Compound; Symmetry; System; Functional; Remark; Result; experiment
cubic ZnLa; Pm-3m; at the lattice parameters of MgLa; GGA-PBEsol; -; "electron-phonon coupling constant λ 0.797; electrons' mean free path at 300 K 2.475 nm"; -
CaF2-type cobalt disilicide; -; under an applied pressure of 4 GPa; GGA-PBEsol; -; "electron-phonon coupling constant λ 0.365; electrons' mean free path at 300 K 11.42 nm"; -
NiSi2; Fm-3m; at 15 GPa; r²SCAN; -; "electron-phonon coupling constant λ 0.237; electrons' mean free path at 300 K 16.76 nm"; -
orthorhombic NbP (niobium monophosphide); Cmcm; -; GGA-PBEsol; -; "electron-phonon coupling constant λ 0.574; electrons' mean free path at 300 K 4.830 nm"; -
Al (aluminium); -; +0.5% axial strain in the [110] direction; r²SCAN; -; "electron-phonon coupling constant λ 0.377; electrons' mean free path at 300 K 26.89 nm"; unstrained Al (Fm-3m): electron–phonon coupling constant 0.4 (approximate)
B2 CaCd; Pm-3m; -; r²SCAN; -; "electron-phonon coupling constant λ 0.354; electrons' mean free path at 300 K 10.02 nm"; -
LaRuSi3; I4mm; -; GGA-PBEsol; doubtful: the k-mesh, or the interpolation on it, may be too coarse; electron-phonon coupling constant λ 0.434; -
Cu; Fm-3m; -; r²SCAN; -; "electron-phonon coupling constant λ 0.125; electrons' mean free path at 300 K 39.82 nm"; electron–phonon coupling constant 0.13 (tunnelling)
3R-calcium disilicide; -; +2.4% axial strain in the [11-20] direction; GGA-PBEsol; doubtful: the k-mesh, or the interpolation on it, may be too coarse; electron-phonon coupling constant λ 0.158; -
bcc vanadium metal; -; under an applied pressure of 4 GPa; GGA-PBEsol; doubtful; "electron-phonon coupling constant λ 1.685; electrons' mean free path at 300 K 1.582 nm"; V (Im-3m) at ambient pressure: electron–phonon coupling constant 0.6 (empirical, from tunnelling or Tc measurements)
cubic BaLi; Pm-3m; -; GGA-PBEsol; doubtful; electron-phonon coupling constant λ 0.550; -
rock-salt TiN; Fm-3m; -; GGA-PBEsol; -; "electron-phonon coupling constant λ 0.672; electrons' mean free path at 300 K 4.339 nm"; -
cubic ordered Ta0.5Nb0.5; Pm-3m; -; r²SCAN; -; "electron-phonon coupling constant λ 1.224; electrons' mean free path at 300 K 2.854 nm"; NbTa (alloy, Im-3m): electron–phonon coupling constant 0.78 (by McMillan's formula, from measured Tc and Debye temperature)
rock-salt gallium(II) telluride; -; -; GGA-PBEsol; -; "electron-phonon coupling constant λ 0.608; electrons' mean free path at 300 K 7.925 nm"; -
cubic Ba (barium metal); Im-3m; under an applied pressure of 1.5 GPa; r²SCAN; -; "electron-phonon coupling constant λ 0.280; electrons' mean free path at 300 K 9.990 nm"; -
rock-salt LaS; Fm-3m; -; GGA-PBEsol; -; "electron-phonon coupling constant λ 0.349; electrons' mean free path at 300 K 8.058 nm"; -
cubic LuAl2; Fd-3m; at the lattice parameters of YAl2; r²SCAN; -; "electron-phonon coupling constant λ 0.379; electrons' mean free path at 300 K 7.211 nm"; -
NbRe; Cmme; -; GGA-PBEsol; -; "electron-phonon coupling constant λ 1.624; electrons' mean free path at 300 K 3.256 nm"; -
cubic ScSe (scandium monoselenide); Fm-3m; at the lattice parameters of ScS; GGA-PBEsol; -; "electron-phonon coupling constant λ 0.601; electrons' mean free path at 300 K 4.459 nm"; -
B2 CuSc; -; -; r²SCAN; -; "electron-phonon coupling constant λ 0.461; electrons' mean free path at 300 K 4.434 nm"; -
tetragonal Ti2CuAg; P4/mmm; -; r²SCAN; doubtful; electron-phonon coupling constant λ 0.767; -
cubic Sc3AlN; Pm-3m; -; r²SCAN; -; "electron-phonon coupling constant λ 0.190; electrons' mean free path at 300 K 8.716 nm"; -
cubic LuLi; Pm-3m; -; GGA-PBEsol; -; "electron-phonon coupling constant λ 0.317; electrons' mean free path at 300 K 4.934 nm"; -
rock-salt tantalum monocarbide; -; -; GGA-PBEsol; -; "electron-phonon coupling constant λ 0.760; electrons' mean free path at 300 K 4.750 nm"; electron–phonon coupling constant 0.62